1. AgAuMn2As2 (P-4m2): PBE magnetization M 1.2 μB per atom
2. zirconium tetrachloride (ZrCl4) (C2/c): PBE+D3(BJ) (remark: without LO-TO splitting) highest-frequency Γ mode without LO–TO splitting 390 cm^-1
3. Nb3CN2 (P-3m1): PBEsol electronic DOS in a window of about ±0.4 eV centered on the Fermi energy 0.429 states/eV per atom
4. Zn3InPAs2 (P-6m2): SCAN (remark: doubtful: it includes the strain energy of another functional's geometry) E_f -0.1 eV/atom
5. ordered Hf0.5Zr0.5Se2 (P21/m), -2% axial strain in the [100] direction: PBE average volume per atom 23 Å^3/atom
6. PbZnS2 (R-3m): PET-MAD-S 1.6 (machine-learned potential) average volume per atom 21 Å^3/atom
7. NdLiOS (P4/nmm): MACE-MPA-0 (machine-learned potential) G_VRH 43.14 GPa, isotropic Young's modulus in the Voigt–Reuss–Hill (VRH) scheme 109.0 GPa, C11 165.8 GPa, C12 40.28 GPa, C13 44.88 GPa, C33 108.7 GPa
8. Mo6GaAs (Pm-3), +1% biaxial strain in the (001) plane: PBE (remark: doubtful) electronic DOS in a window of about ±0.2 eV centered on the Fermi energy 0.482 states/eV per atom
9. BaCaZr2O6 (Fm-3m): rSCAN (remark: doubtful) reciprocal of the direction-averaged inverse hole effective mass 1.287 m0
10. Pb2BiNbO6 (Amm2), -1% equibiaxial strain in (010): PBE (remark: doubtful) CBM effective mass 0.78 m0
11. GaAlO3 (Cm), -0.75% equibiaxial strain in (001): PBE0@PBE calculated smallest valence-to-conduction band gap at the same k-point 5.978 eV; vs observed: GaAlO3 (alloy, R-3c): band gap 6.45 eV (film, XPS energy-loss onset)
12. hexagonal-diamond germanium (P63/mmc), +2.4% axial strain in the [11-20] direction: PET-OMat-S (machine-learned potential) lowest zone-center optical phonon frequency (negative if imaginary) 48.63 cm^-1